Simulation summary

ScIrRh$_6$ (Fm$\bar{3}$m, No. 225) / DFT-LDA / density of states within about 0.4 eV of the Fermi energy: 0.935 states/eV per atom
AgGaO$_2$ (Pna2$_1$, No. 33), (100) surface, 10.9 Å thin film / SCAN+rVV10 / calculated minimum direct energy gap: 0.631 eV [experiment: bulk AgGaO2 (Pna21): band gap 2.19 eV (powder)]
TiIrCoGe (I$\bar{4}$m2, No. 119), (100) surface, 3.8 Å thin film / SevenNet-l3i5 (machine-learned potential) / specific surface energy: 1.6 J/m^2
CoNi2Zn (I4/mmm), (100) surface, 5.3 Å film / HSE / calculated energy band gap: 0.0 eV
Rh$_2$PtIn (I4/mmm, No. 139), neutral In antisite on the Pt site, supercell of 32 atoms / HSE12s / density of states within about 0.4 eV of the Fermi energy: 0.666 states/eV per atom
VRu, (110) film, about 13 Å thick / r²SCAN / density of states within about 0.2 eV of the Fermi energy: 1.251 states/eV per atom
Ba$_2$Cu$_3$O$_5$ (Cmmm, No. 65), (100) surface, 4.0 Å thin film / r²SCAN / mean nearest-neighbour distance: 2.006 angstrom / separation of the film's two opposite outermost atomic planes: 3.202 angstrom / shortest nearest-neighbor distance: 1.826 angstrom
CaPtAs (P-6m2), (11-20) surface, 8.4 Å film / HSE (remark: doubtful: it includes the strain energy of another functional's geometry) / specific surface energy: 1.0 J/m^2